DFT results

According to WC, gamma-MgH2 (space group Pbcn) has a V/N of 9.9 Å³/atom. As measured, MgH2 (P42/mnm) has a volume of 10.27 Å³/atom (diffraction).
According to GGA-PBE, InGaAl2O6 (space group Cm) has a V/N of 11.4 Å³/atom.